First-principles data

PET-OMat-S (machine-learned potential) gives IrNiSi2 [Pmm2] a volume per atom of 12.8 Å³/atom.
DFT-PBE gives Ba2PbWO6 [I4/m] (on the lattice of Ba2CaWO6) a m_h* (harmonic average over directions) of 0.358 mₑ.
PBE+U gives monoclinic iron(III) phosphate [P2_1/c] a volume per atom of 14.4 Å³/atom. Experiment gives it a volume of 13.69 Å³/atom (295 K, diffraction).
MACE-MPA-0+D3(BJ) (machine-learned potential) predicts that PbSnI6 [R3] (-0.8% uniaxial strain along [11-20]) has a volume per atom of 41.4 Å³/atom.
PET-OMat-S+D3(BJ) (machine-learned potential) predicts that SnSi7C8 [Cm] (at 3 GPa) has a volume per atom of 10.8 Å³/atom.
PET-MAD-S 1.6 (machine-learned potential) gives TaNbC2 [C2/m] (C2/m order) a volume per atom of 11.2 Å³/atom.
DFT-PBE predicts that Nb2CoInS2 [Pm] has an electronic density of states near the Fermi level (within about 0.2 eV) of 0.538 states/eV per atom.
TPSS predicts that SnTi2O6 [C2] (+1.5% biaxial strain in the (001) plane, other dimensions held) has a theoretical band-gap energy of 3.84 eV.